NaLi2Bi [Fm-3m]
functional: PBEsol
conduction-band effective mass: 0.25 m₀

beryllium (Be) [P63/mmc], +2.4% strain along [0001], no Poisson relaxation
functional: LDA
average DOS within approximately ±0.2 eV of the Fermi level: 0.057 states/eV per atom
Drude plasma energy ħω_p averaged over directions: 5.221 eV
in-plane Drude plasma frequency: 5.589 eV
free-carrier plasma energy in the c direction: 4.393 eV
bulk resistivity × MFP, directional mean: 22.35 10⁻¹⁶ Ω m²
bulk resistivity × MFP, basal plane: 19.99 10⁻¹⁶ Ω m²

rhombohedral aluminium carbide [R-3m], pressure: 8 GPa
functional: PBEsol
average volume per atom: 11.0 Å3/atom
lab value: Al4C3 (R-3m) at ambient pressure: volume = 11.42 Å³/atom (diffraction)

WAlN2 [P3m1]
functional: PBEsol
elastic stiffness c13: 160.2 GPa
elastic stiffness c33: 577.8 GPa
elastic stiffness c44: 70.72 GPa
Drude plasma energy ħω_p averaged over directions: 3.464 eV
in-plane Drude plasma frequency: 3.216 eV
free-carrier plasma energy in the c direction: 3.912 eV